formula	space group	case	method	remark	volume [Å³ per atom]	observed
SnCdZn2O4	Pm	-	PBE	-	14.4	-
CoNi$_3$Si$_8$	C2/m	ε_[010] = -0.5%, uniaxial	PET-MAD-S 1.6 (machine-learned potential)	-	12.7	-
K2PbCuBr6	Fm-3m	-	r²SCAN	-	32.5	-
Li2CdSiSe4	I-4	+1.2% biaxial strain in the (001) plane	PET-OMat-S (machine-learned potential)	-	25.2	-
grattarolaite (Fe$_3$PO$_7$)	-	(0001) biaxial strain, ε = -1.2%	PET-OMat-S (machine-learned potential)	not the ground state	12.0	unstrained Fe3PO7 (R3m): volume 11.54 Å³/atom (diffraction)
MnNi$_2$Cu$_2$	I4/mmm	-	PET-OMat-S (machine-learned potential)	-	11.6	-
TaNbN	P4/nmm	-	PBE	-	13.2	-
Na$_2$O (sodium oxide)	Fm$\bar{3}$m	-	PBE	-	14.6	volume 14.25 Å³/atom (diffraction)
W$_2$IrPt	Pmm2	-	r²SCAN	-	15.1	-
Cd$_6$S$_5$Se	Cm	(001) biaxial strain, ε = +2%	PBEsol	-	25.7	-
MgO (magnesium oxide)	-	ε_[111] = -1.6%, uniaxial	LDA	-	8.9	unstrained MgO (Fm-3m): volume 9.28 Å³/atom (77 K, diffraction)
Al4P2AsSb	P-42m	-	MACE-MPA-0 (machine-learned potential)	-	23.2	-
Hg4SSeTe2	R3m	-	PBEsol	-	30.8	-
Si$_3$GeSn$_2$	I$\bar{4}$m2	-	MACE-MPA-0 (machine-learned potential)	-	25.5	-
BaSr$_3$Co$_4$F$_{16}$	Cm	-	PBE+U	-	14.7	-
NbSSe	P-6m2	-	PBE+D3(BJ)	-	19.9	-
BiSbSeTe2	Cm	-1.6% uniaxial strain along [100]	PET-MAD-S 1.6+D3(BJ) (machine-learned potential)	-	31.7	-
Th$_2$P$_2$SeS	P2$_1$/m	3 GPa	PBEsol	-	21.0	-
Fe$_4$Pt	I4/mmm	-	PBEsol	-	12.1	-
K$_4$SnS$_4$	P$\bar{4}$3m	-	PBE	-	31.6	-
LiNbSe3	C2/m	-	PBE	-	23.0	-
Ga$_3$As$_2$Sb	F222	I$\bar{4}$m2 site ordering	PET-OMat-S (machine-learned potential)	-	25.8	-
PbGe3	P-4m2	-	PBE	-	28.5	-
MnCoSn	P6$_3$/mmc	-	PBEsol	-	14.0	-